Within SCAN, the (11-20) face of KYS2 (R-3m) (4.1 Å film) (remark: doubtful: it includes the strain energy of another functional's geometry) is found to have a γ_surf of 0.61 J/m2.
Within DFT (PBE), the (010) face of ZrW2TiC4 (C2/m) (7.8 Å film) is found to have a mean nearest-neighbor separation of 2.099 Å, a film thickness (nucleus to nucleus) of 6.336 Å and a closest atom–atom distance of 1.992 Å.
Within SevenNet-l3i5+D3(BJ) (machine-learned potential), β-GaN is found to have a VRH shear modulus G of 88.75 GPa, an E_Hill of 228.4 GPa, a single-crystal elastic constant C11 of 242.2 GPa, a single-crystal elastic constant C12 of 146.7 GPa, a single-crystal elastic constant C44 of 134.2 GPa and a polycrystalline Poisson's ratio ν (Hill average) of 0.287. When it is measured, the C11 is 285 GPa (4.7 K, picosecond acoustics). When GaN (F-43m) is measured, the Young's modulus is 293 GPa (film, Berkovich nanoindentation), the C12 is 149 GPa (film, 515 nm, 295 K, surface Brillouin scattering) and the C44 is 157.7 GPa (film, 515 nm, 295 K, surface Brillouin scattering). When GaN (P63mc) is measured, the shear modulus is 123 GPa (isotropic average of measured elastic constants) and the Poisson's ratio is 0.183 (298 K).
The (110) face of zinc-blende HgSe (F-43m) (8.9 Å film) was studied in TPSS (remark: doubtful: it includes the strain energy of another functional's geometry), where its γ_surf equals 0.10 J/m2.